Calculated properties

La2FeCoSi2 (space group P-4m2), -1.5% biaxial strain in the (100) plane, other dimensions held; LDA; near-Fermi-level density of states (DOS, window half-width ≈ 0.2 eV) 0.498 states/eV per atom
PtSbTe3 (space group R-3m); PBEsol; near-Fermi-level density of states (DOS, window half-width ≈ 0.2 eV) 0.499 states/eV per atom
Ta4N (space group Pm-3m); WC; near-Fermi-level density of states (DOS, window half-width ≈ 0.2 eV) 0.685 states/eV per atom
Hf3Se2Te4 (space group P3m1); PBE; near-Fermi-level density of states (DOS, window half-width ≈ 0.2 eV) 0.244 states/eV per atom
TaWTe4, sheet; LDA; near-Fermi-level density of states (DOS, window half-width ≈ 0.2 eV) 0.708 states/eV per atom
CoPt (space group Pm-3m); LAK; near-Fermi-level density of states (DOS, window half-width ≈ 0.2 eV) 0.756 states/eV per atom; average Fermi velocity 4.688 10⁵ m/s; spin polarisation in the vicinity of the Fermi level -65.58 %; maximum local spin moment 2.310 μB; vs experiment: CoPt (P4/mmm): ordered moment = 1.7 μB (powder, for Co, neutron diffraction)
theta-TaN (space group P-6m2), at 6 GPa; PBEsol; near-Fermi-level density of states (DOS, window half-width ≈ 0.2 eV) 0.035 states/eV per atom
TiN (space group Fm-3m), on the lattice of ZrN; r2SCAN; near-Fermi-level density of states (DOS, window half-width ≈ 0.2 eV) 0.596 states/eV per atom; average Fermi velocity 5.397 10⁵ m/s
BiAlO3 (space group Pmm2), at 3 GPa; WC (remark: doubtful); near-Fermi-level density of states (DOS, window half-width ≈ 0.2 eV) 0.413 states/eV per atom
MoReS4, sheet; PBE+SOC; near-Fermi-level density of states (DOS, window half-width ≈ 0.2 eV) 0.549 states/eV per atom
CoCu3 (space group Cmmm); BLYP; near-Fermi-level density of states (DOS, window half-width ≈ 0.2 eV) 0.669 states/eV per atom; average Fermi velocity 3.504 10⁵ m/s; spin polarisation in the vicinity of the Fermi level -49.93 %; maximum local spin moment 1.325 μB
NiFe (space group Pmmn), +2% biaxial strain in the (001) plane; LDA; near-Fermi-level density of states (DOS, window half-width ≈ 0.2 eV) 0.958 states/eV per atom; average Fermi velocity 2.711 10⁵ m/s; spin polarisation in the vicinity of the Fermi level -56.15 %; maximum local spin moment 2.530 μB; vs experiment: unstrained Fe0.5Ni0.5 (alloy, Fm-3m): ordered moment = 2.54 μB (single crystal, for Fe, 300 K, disordered, neutron scattering)
NiPdGe (space group P4/nmm); r2SCAN; near-Fermi-level density of states (DOS, window half-width ≈ 0.2 eV) 0.165 states/eV per atom
AgSn3 (space group Pm-3m); r2SCAN (remark: doubtful); near-Fermi-level density of states (DOS, window half-width ≈ 0.2 eV) 0.346 states/eV per atom
In3Ga (space group Cmmm), at 1 GPa; PBEsol; near-Fermi-level density of states (DOS, window half-width ≈ 0.2 eV) 0.430 states/eV per atom
Pt3Ni3Pb2 (space group P-4m2), on the lattice of Pt3Ni3Sb2; PBEsol (remark: doubtful); near-Fermi-level density of states (DOS, window half-width ≈ 0.2 eV) 0.361 states/eV per atom